Calculations on SrSn2 [Pnma] with PET-OMAD-S (machine-learned potential) yield a θ$_D$ from elastic constants of 155.3 K.

With GGA-PBEsol, we obtain for RbMg$_4$P$_2$Bi [No. 166] a θ$_D$ from elastic constants of 283.7 K.

With PET-OMAD-S (machine-learned potential), we obtain for ordered Sr$_{0.75}$Ca$_{0.25}$AuSb [No. 42] a θ$_D$ from elastic constants of 202.2 K.

With GGA-PBEsol, we obtain for BeZn$_5$S$_4$Te$_2$ [No. 8] a θ$_D$ from elastic constants of 304.7 K and an orientationally averaged effective hole mass (harmonic average) of 0.450 m_e.

With HSE, we obtain for Sn$_2$Ge$_3$C [No. 44] a θ$_D$ from elastic constants of 336.5 K.

Calculations on Al$_2$BNP$_2$ [No. 8] with GGA-PBEsol yield a θ$_D$ from elastic constants of 732.7 K.

Calculations on BaCaMg [I4mm] with WC (remark: doubtful: it relaxed to a cell whose proportions differ from the given one's by over 8%) yield a θ$_D$ from elastic constants of 192.8 K.

Calculations on ordered Sc$_{0.4}$In$_{0.2}$Al$_{0.4}$N [No. 160] with GGA-PBEsol yield a θ$_D$ from elastic constants of 784.6 K.

Calculations on Nb$_3$Au [No. 123] with GGA-PBEsol yield a θ$_D$ from elastic constants of 282.8 K. In experiments on Nb3Au (Pm-3n), the Debye temperature is 253 K (by calorimetry).

Calculations on ordered RhZn$_{0.5}$Mg$_{0.5}$ [No. 123] with GGA-PBEsol yield a θ$_D$ from elastic constants of 398.1 K.

Calculations on ordered Mg$_{0.2}$Cd$_{0.2}$Zn$_{0.6}$Se [No. 160] with GGA-PBEsol yield a θ$_D$ from elastic constants of 238.2 K.

Calculations on Sc$_2$O$_2$Se [No. 164] with HSE yield a θ$_D$ from elastic constants of 556.3 K.

With GGA-PBEsol, we obtain for CaMg2S3 [Immm] a θ$_D$ from elastic constants of 512.1 K.

With GGA-PBEsol, we obtain for NiZnSi [No. 74] a θ$_D$ from elastic constants of 438.6 K.

With HISS, we obtain for TaZnGaAl [No. 119] a θ$_D$ from elastic constants of 430.2 K.

Calculations on LaSc$_3$Se$_4$O$_4$ [No. 5] with GGA-PBEsol yield a θ$_D$ from elastic constants of 334.0 K.

Calculations on Ag$_2$InBSe$_4$ [No. 82] with GGA-PBEsol yield a θ$_D$ from elastic constants of 194.5 K.

Calculations on Ba$_3$Ag$_2$Cd$_2$As$_4$ [No. 164] with HSE yield a θ$_D$ from elastic constants of 244.5 K.

Calculations on HfNb$_3$CN$_3$ [No. 38] with GGA-PBEsol yield a θ$_D$ from elastic constants of 632.6 K.

Calculations on Be$_2$HgSSe$_2$ [No. 36] with PBE0 yield a θ$_D$ from elastic constants of 325.0 K.

Calculations on ordered Nb$_{0.5}$Ta$_{0.5}$WSi [No. 42] with GGA-PBEsol yield a θ$_D$ from elastic constants of 411.9 K.

Calculations on NaLaLiInCl$_6$ [No. 146] with GGA-PBEsol yield a θ$_D$ from elastic constants of 148.9 K.

With GGA-PBEsol, we obtain for La$_2$PtS [No. 166] a θ$_D$ from elastic constants of 206.1 K.

Calculations on K2SiH6 [P-3m1] with DFT-LDA yield a θ$_D$ from elastic constants of 467.7 K.

Calculations on Sr$_2$Bi$_2$O$_7$ [No. 74] with GGA-PBEsol yield a θ$_D$ from elastic constants of 393.6 K.

Calculations on MgHgZn3S5 [R3m] with GGA-PBEsol yield a θ$_D$ from elastic constants of 282.4 K.

With GGA-PBEsol, we obtain for RuAu [P4/nmm] a θ$_D$ from elastic constants of 298.2 K.

Calculations on ordered KGaSTe$_{0.5}$Se$_{0.5}$ [No. 6] with GGA-PBEsol yield a θ$_D$ from elastic constants of 131.2 K.

Calculations on ZrIn2Zn [I4/mmm] with HSE yield a θ$_D$ from elastic constants of 323.9 K.

Calculations on CsBiS2 [R3m] with r²SCAN yield a θ$_D$ from elastic constants of 207.5 K.

With GGA-PBEsol, we obtain for Zr$_6$ScGa$_2$C$_3$ [No. 12] a θ$_D$ from elastic constants of 332.9 K.

Calculations on AuAg$_2$Zn [No. 123] with GGA-PBEsol yield a θ$_D$ from elastic constants of 217.2 K.